DFT results

Within MS0, Mg4HgSTe4 (R3m, No. 160) is found to have a theoretical Eg of 0.90 eV. 3R-LaCuO2 (-1.2% biaxial strain in the (0001) plane) was studied in DD-r2SCANH, where its theoretical Eg equals 4.64 eV. Within ωB97X, kesterite Ag2ZnSiS4 is found to have a theoretical Eg of 7.53 eV. When Ag2ZnSiS4 (Pc) is measured, the optical gap is 3.28 eV (at an unstated temperature, by diffuse reflectance spectroscopy). Pt4Te4SSe3 (Cm, No. 8) was studied in DFT (LDA), where its theoretical Eg equals 0.00 eV. magnesium nickel antimonide (MgNi4Sb) (F-43m, No. 216) was studied in DFT-HSE06, where its theoretical Eg equals 0.00 eV. CuC4N2H4Cl2 (C2/m, No. 12) (at 1.5 GPa) was studied in rVV10, where its theoretical Eg equals 0.42 eV. Within evGW@r2SCAN, KMgBN2 (I-4m2) is found to have a theoretical Eg of 3.29 eV. Al2AsBi (I-42d, No. 122) was studied in HSE12s, where its theoretical Eg equals 1.39 eV. yttrium scandium gallium nitride (Y3Sc2GaN6) (P3m1, No. 156) (on the lattice of Y3Sc2InN6) was studied in DFT-HSE06, where its theoretical Eg equals 1.33 eV. Within SG4, SnGe3S2Se2 (R3m, No. 160) (-1% biaxial strain in the (0001) plane) is found to have a theoretical Eg of 0.00 eV. chalcopyrite MgSiAs2 (+0.8% biaxial strain in the (100) plane) was studied in EV93, where its theoretical Eg equals 1.67 eV. When unstrained MgSiAs2 (I-42d) is measured, the optical gap is 1.83 eV (at an unstated temperature). Within DFT-HSE06, lanthanum cobalt boride (LaCo2B2) (I4/mmm, No. 139) (-3% biaxial strain in the (001) plane, other dimensions held) is found to have a theoretical Eg of 0.00 eV. Measurements on unstrained LaCo2B2 (I4/mmm) find a band gap of 0 eV (metallic, no gap). Within DFT-HSE06, the Nb-Ag compound Nb2Ag (I4/mcm, No. 140) (on the lattice of Nb2Pd) is found to have a theoretical Eg of 0.00 eV. MgHgZnCdTe4 (Cm, No. 8) (-2% biaxial strain in the (010) plane) was studied in DFT-HSE06, where its theoretical Eg equals 1.40 eV. Within DFT-PBEsol, the Mg-Ru-Pd-In compound MgRuPdIn (F-43m, No. 216) is found to have a theoretical Eg of 0.00 eV. Within HISS, LuAgSSe (R-3m, No. 166) (-1.5% biaxial strain in the (11-20) plane) is found to have a theoretical Eg of 2.71 eV.